DFT results

Mg<sub>6</sub>B<sub>14</sub>O<sub>25</sub>(PO<sub>4</sub>)Cl [F23, cubic] / DFT-r2SCAN / energy above the convex hull of competing phases: 30 meV/atom
Zn<sub>2</sub>SbI [I-42d, tetragonal] / r²SCAN+rVV10 / calculated energy gap: 1.67 eV
PrPdSb [P6<sub>3</sub>/mmc, hexagonal], (0001) facet / DFT-r2SCAN / vacuum work function: 1.96 eV
NdGaN2 [I-42d] / DFT-r2SCAN / ρ<sub>calc</sub>: 7.12 g cm⁻³ / energy above the convex hull of competing phases: 194 meV/atom
Li2Hf3N4 [P63mc], (0001) surface / DFT-r2SCAN / surface energy per unit area: 0.35 J/m²
Ta<sub>4</sub>SeS [P4mm, tetragonal] / r²SCAN+D4 / total magnetic moment per atom: 0.00 μB per atom
fcc Fe<sub>23</sub>B<sub>6</sub>, (111) facet / DFT-r2SCAN / surface energy per unit area: 2.40 J/m²
Sc<sub>6</sub>Mg<sub>6</sub>ReAu<sub>11</sub>Sn<sub>12</sub> [Pm, monoclinic], (100) facet / BEEF-vdW, on RPBE's structures / H adsorption energy (BEEF-vdW): -0.10 eV / S adsorption energy (BEEF-vdW): -1.16 eV / difference in adsorption energies ΔE<sub>ads</sub>(H) − ΔE<sub>ads</sub>(S) at the BEEF-vdW level: 1.07 eV
GeS [Pnma, orthorhombic] / r²SCAN+D4 / volume: 21.3 Å^3/atom
CaPrGe3 [Cmcm] / DFT-r2SCAN / incompressibility: 60 GPa
Ge<sub>13</sub>As<sub>4</sub>Te<sub>2</sub> [Fd-3m, cubic] / r²SCAN+rVV10 / E<sub>form</sub>: 0.10 eV atom⁻¹
Ca<sub>2</sub>AlTaO<sub>6</sub> [R3, rhombohedral], (01-12) facet / DFT-r2SCAN / surface energy per unit area: 1.22 J/m²
Sc2Th3N6 [R-3c] / HSEsol / calculated minimum direct band gap: 2.42 eV / calculated E<sub>g</sub> (with SOC): 2.29 eV / ρ<sub>calc</sub>: 9.41 g cm⁻³ / energy above the convex hull of competing phases: 77 meV/atom
Cu<sub>2</sub>Nb<sub>4</sub>O<sub>11</sub> [P1, triclinic] / DFT-r2SCAN / total magnetic moment per atom: 0.00 μB per atom
MnCoGe<sub>2</sub> [P2<sub>1</sub>, monoclinic], (10-1) facet / DFT-r2SCAN / vacuum work function: 4.69 eV
CuSc31Se32S16 [C2/m] / r²SCANh / total magnetic moment per atom: 0.00 μB per atom
BaLa2Te4 [I-42d], neutral Te vacancy, Te-rich / r²SCAN+rVV10 / energy of formation: 3.78 eV
Cu<sub>2</sub>AlBS<sub>4</sub> [I-4, tetragonal] / DFT-r2SCAN / total magnetic moment per atom: 0.00 μB per atom
Hf3Ti3BBi2 [P-62m] / DFT-r2SCAN / total magnetic moment per atom: 0.00 μB per atom
CaZn<sub>3</sub>Ti<sub>4</sub>O<sub>12</sub> [Im-3, cubic] / evGW0 from r²SCAN / lowest direct quasiparticle bandgap at the evGW₀ level: 4.35 eV
SrZr<sub>4</sub>C<sub>4</sub>O [P4/nmm, tetragonal] / DFT-r2SCAN / incompressibility: 157 GPa
Cu3VO4 [Pnnm] / r²SCAN+U / incompressibility: 138 GPa
Pb2InTe2Br [P21/m] / DFT-HSE06 / calculated energy gap: 1.11 eV
B20 PtGa / DFT-r2SCAN / calculated energy gap: 0.00 eV [observed: band gap = 0 eV (B20, a metal, no gap)]
MnGeO<sub>3</sub> [C2/c, monoclinic] / DFT-HSE06 / volume: 12.0 Å^3/atom [observed: MnGeO3 (Pbca): volume = 12.07 Å³/atom (diffraction)]
NaAlTe<sub>2</sub> [I-42d, tetragonal], (101) facet, against: water / band alignment in G0W0 (on r²SCAN's bands) (remark: from the mean of two faces 0.4 eV apart; about 0.4 eV less on a face of like energy) / IP (G0W0): 6.68 eV / G0W0 electron affinity: 2.92 eV / OER overpotential χ(O₂) supplied by the G₀W₀ valence band edge at pH 7: 1.43 eV
SrMgB<sub>2</sub>O<sub>5</sub> [C2/c, monoclinic], (221) facet / DFT-r2SCAN / surface energy per unit area: 0.85 J/m²
K<sub>4</sub>MgSi<sub>2</sub>Se<sub>2</sub> [P-42m, tetragonal] / DFT-HSE06 / calculated energy gap: 1.15 eV
Cd<sub>2</sub>Cr<sub>3</sub>IrS<sub>8</sub> [Pmma, orthorhombic] / DFT-HSE06 / calculated energy gap: 2.16 eV
Mn<sub>13</sub>Si<sub>2</sub> [P-1, triclinic] / DFT-r2SCAN (remark: the magnetic order is undecided) / total magnetic moment per atom: 0.00 μB per atom
Fe<sub>3</sub>Ni<sub>3</sub>In<sub>2</sub>N<sub>2</sub> [R-3m, rhombohedral] / DFT-r2SCAN / largest atomic magnetic moment: 2.38 μ_B / magnetic polarization J: 0.21 T / absolute value of the spin polarization at E<sub>F</sub>: 35 % / energy advantage of parallel spin alignment over the best alternative arrangement: -7 meV per magnetic atom
Cs<sub>4</sub>NbAlSb<sub>4</sub> [I222, orthorhombic] / r²SCAN+rVV10 / ρ<sub>calc</sub>: 4.39 g cm⁻³ / energy above the convex hull of competing phases: 66 meV/atom / energy of cohesion: 3.00 eV atom⁻¹